Computed values

AgSb2S3Cl [P21/m]; HSE06 hybrid DFT; theoretical VBM–CBM gap: 1.11 eV
CaS [F-43m]; r2SCAN meta-GGA; theoretical VBM–CBM gap: 4.15 eV; vs experiment: CaS (Fm-3m): band gap 4.4 eV (indirect)
TiS3 [P21/m]; r²SCAN+rVV10; theoretical VBM–CBM gap: 0.49 eV; vs experiment: band gap 0.9 eV (77 K, photocurrent spectroscopy)
monoclinic KTl3Se2 [C2/m]; r²SCANh; theoretical VBM–CBM gap: 0.90 eV
brownmillerite Sr2In2O5 [Ima2]; HSE06 hybrid DFT; theoretical VBM–CBM gap: 2.32 eV
monoclinic Be2Sn2As3P [C2]; G0W0 with spin-orbit coupling; theoretical VBM–CBM gap: 1.43 eV
MgAl2GeN4 [I-42m]; HSE06 hybrid DFT; theoretical VBM–CBM gap: 4.70 eV
α-PbO [P4/nmm]; HSE06 hybrid DFT; theoretical VBM–CBM gap: 1.96 eV; vs experiment: band gap 1.9 eV (litharge (α, tetragonal))
monoclinic Y3BiS6 [P21/m]; HSE06 hybrid DFT; theoretical VBM–CBM gap: 2.65 eV
La3VO6 [Cmc21]; HSE06 hybrid DFT; theoretical VBM–CBM gap: 2.59 eV
trigonal Ge2Sb2Se5 [P-3m1]; G0W0 with spin-orbit coupling; theoretical VBM–CBM gap: 0.43 eV
monoclinic CaAl2O4 (calcium monoaluminate) [P21/m]; TASK; theoretical VBM–CBM gap: 7.05 eV
MnAl2Si [P21/c]; r²SCAN+rVV10; theoretical VBM–CBM gap: 0.32 eV
orthorhombic RbBaPS4 [Pnma]; HSE06 hybrid DFT; theoretical VBM–CBM gap: 3.26 eV
Ra3V4O13 [C2/c]; HSE06 hybrid DFT; theoretical VBM–CBM gap: 4.55 eV
triclinic La7Ga16ZrO36 [P1]; HSE06 hybrid DFT; theoretical VBM–CBM gap: 1.09 eV